Simulation summary

## La2GeS5 (space group P21/c)
DFT-r2SCAN results
calculated band gap: 2.39 eV

## Si$_2$Te$_3$ (10$\bar{1}$2) (space group P$\bar{3}$1m)
r2SCAN+rVV10 results
surface energy σ: 0.29 J/m²

## ordered Mg$_{0.25}$Zn$_{0.75}$Te (space group P$\bar{4}$m2)
r2SCAN+rVV10 results
net spin moment: 0.00 μB per atom

## InSbTe$_2$ (space group R3m)
r2SCAN+rVV10 results
net spin moment: 0.00 μB per atom

## YBiOSe$_2$ (space group P4/nmm)
DFT-HSE06 results
calculated lowest direct bandgap: 1.05 eV
bandgap calculated with spin–orbit coupling (SOC): 0.40 eV

## ZnNiGeO$_4$ (space group Imma)
r2SCAN+U results
maximum local moment m$_{max}$: 1.70 μB
net magnetization: 0.00 T
energy gain of the FM state over the most stable alternative spin configuration: -7 meV per magnetic atom

## TiTa3B4 (space group Pmm2), (112) surface
DFT-r2SCAN results
surface energy σ: 3.54 J/m²

## KGdSe4 (space group P4/nbm)
DFT-HSE06 results
calculated lowest direct bandgap: 2.26 eV
bandgap calculated with spin–orbit coupling (SOC): 1.31 eV

## Cd2TiO4 (space group Pbam), (101) surface
DFT-r2SCAN results
surface energy σ: 0.91 J/m²

## Rb2SrBr4 (space group Pbam), (130) surface
r2SCAN+rVV10 results
surface energy σ: 0.29 J/m²

## RbHfF$_5$ (space group Cmce)
DFT-r2SCAN results
volumetric mass density: 5.71 g/cm3
ΔE vs. competing phases: -24 meV atom⁻¹
cohesive energy per atom: 5.50 eV per atom

## AgMgGaSe$_3$ (112) (space group Cm)
DFT-r2SCAN results
surface energy σ: 0.40 J/m²

## Sc$_2$Rh$_6$P (space group Fm$\bar{3}$m)
DFT-r2SCAN results
formation enthalpy: -0.86 eV per atom

## majindeite (Mg$_2$Mo$_3$O$_8$)
r2SCAN+U results
modulus of elasticity in shear: 84 GPa
Young's modulus: 219 GPa

## Ag$_2$CuPO$_4$ (space group P1), Mo on the Cu site
the study of a defect (r2SCAN, along one configuration coordinate) results
FWHM of the defect emission band at 300 K: 0.46 eV
defect Huang-Rhys factor S: 17.6

## Zr3Al2 (space group P42/mnm)
r2SCAN+rVV10 results
remark: the magnetic order is undecided
net spin moment: 0.05 μB per atom

## ordered HgTe$_{0.25}$Se$_{0.75}$ (space group Pmn2$_1$)
DFT-r2SCAN results
formation enthalpy: -0.23 eV per atom

## ordered Mg$_{0.75}$Hg$_{0.25}$Te (space group P$\bar{4}$3m)
r2SCAN with spin-orbit coupling results
valley splitting at the valence band maximum (r2SCAN): 0.000 meV

## Sc$_2$AlTe (space group Cmcm)
DFT-r2SCAN results
formation enthalpy: -0.88 eV per atom

## ScMoO4 (space group Pbcn)
DFT-HSE06 results
calculated lowest direct bandgap: 1.54 eV

## DyPt2In (space group P63/mmc)
DFT-r2SCAN results
average volume per atom: 20.1 Å3/atom

## Sr5Ti2N6 (space group C2/c), (11-1) surface
DFT-r2SCAN results
ionization potential: 2.36 eV

## Cs$_2$SnSe$_3$ (space group C2/m)
r2SCAN+rVV10 results
average volume per atom: 39.3 Å3/atom
experimental value: volume = 41.20 Å³/atom (diffraction)

## Cr$_2$Ni (space group P4$_2$/mnm)
DFT-r2SCAN results
volumetric mass density: 7.31 g/cm3
ΔE vs. competing phases: 111 meV atom⁻¹
cohesive energy per atom: 3.76 eV per atom
DOS at the Fermi level: 0.80 per eV per atom